{"formula": "KBiHf2O6", "sg": "No. 38", "case": "15 GPa", "xc": "DFT-PBEsol", "atomic volume [Å³/atom]": 13}
{"formula": "Ge2Al2Te5", "sg": "No. 164", "case": "(0001)-plane biaxial strain: +1.2%", "xc": "DFT (LDA)", "atomic volume [Å³/atom]": 26}
{"formula": "SnSi3", "sg": "No. 160", "case": "-3% strain applied along the [0001] axis", "xc": "DFT-PBE", "atomic volume [Å³/atom]": 24}
{"formula": "BaTi2SnS6", "sg": "No. 123", "xc": "PET-OMat-S (machine-learned potential)", "atomic volume [Å³/atom]": 22}
{"formula": "PdNi2In3", "sg": "No. 160", "case": "4 GPa", "xc": "DFT (r2SCAN)", "atomic volume [Å³/atom]": 18}
{"formula": "LaHg2", "sg": "No. 191", "xc": "PET-OMat-S (machine-learned potential)", "atomic volume [Å³/atom]": 27, "lab value": "volume = 25.83 Å³/atom (diffraction)"}
{"formula": "Mg4S3Te", "sg": "No. 156", "xc": "DFT-PBEsol", "atomic volume [Å³/atom]": 25}
{"formula": "Zn2SnSiO6", "sg": "No. 146", "case": "(0001)-plane biaxial strain: +1.2%", "xc": "rigid-ion Morse (force field)", "atomic volume [Å³/atom]": 10}
{"formula": "cubic SrRuO3", "sg": "Pm-3m", "xc": "DFT-PBEsol", "remark": "not the ground state", "atomic volume [Å³/atom]": 12, "lab value": "SrRuO3 (Pnma): volume = 12.08 Å³/atom (diffraction)"}
{"formula": "HAsTe3", "sg": "No. 148", "case": "1 GPa", "xc": "PBE+D3(BJ)", "atomic volume [Å³/atom]": 22}
{"formula": "W3MoO12", "sg": "No. 25", "case": "-1.5% strain applied along the [010] axis", "xc": "DFT (r2SCAN)", "atomic volume [Å³/atom]": 14}
{"formula": "Mo3C", "sg": "No. 63", "case": "6 GPa", "xc": "PET-MAD-S 1.6 (machine-learned potential)", "atomic volume [Å³/atom]": 13}
{"formula": "Ag3Cu2In", "sg": "No. 187", "case": "(0001)-plane biaxial strain: +3%", "xc": "PW91", "atomic volume [Å³/atom]": 17}
{"formula": "PdCoAl4", "sg": "No. 166", "case": "10 GPa", "xc": "DFT-PBEsol", "atomic volume [Å³/atom]": 15}
{"formula": "CuBiNCl", "sg": "No. 160", "xc": "DFT (LDA)", "atomic volume [Å³/atom]": 17}
{"formula": "Zr2Si3C3Sn2", "sg": "P3m1", "xc": "PET-OMAD-S (machine-learned potential)", "atomic volume [Å³/atom]": 16}
{"formula": "WTiO4", "sg": "No. 65", "case": "-3% strain applied along the [100] axis", "xc": "PET-OMAD-S (machine-learned potential)", "atomic volume [Å³/atom]": 11}
{"formula": "CoCu", "sg": "No. 12", "xc": "EAM (force field)", "atomic volume [Å³/atom]": 11}
{"formula": "cubic lead(II) titanate", "sg": "No. 221", "case": "Pmmm prior to relaxation", "xc": "MACE-MPA-0+D3(BJ) (machine-learned potential)", "atomic volume [Å³/atom]": 12, "lab value": "PbTiO3 (P4mm): volume = 12.67 Å³/atom (158 K, diffraction)"}
{"formula": "HfNbSi2", "sg": "No. 65", "xc": "DFT-PBE", "atomic volume [Å³/atom]": 17}
{"formula": "MgCdAlGa3O8", "sg": "No. 160", "xc": "DFT-PBEsol", "atomic volume [Å³/atom]": 11}
{"formula": "Ta3V8W", "sg": "R3m", "case": "-2.4% biaxial strain in the (0001) plane", "xc": "DFT-PBE", "atomic volume [Å³/atom]": 15}
{"formula": "Li2CS3", "sg": "No. 193", "xc": "DFT-PBE", "atomic volume [Å³/atom]": 16}
{"formula": "Ni (nickel)", "case": "initially FCC", "xc": "MACE-MPA-0 (machine-learned potential)", "atomic volume [Å³/atom]": 11, "lab value": "volume = 10.94 Å³/atom (293 K, diffraction)"}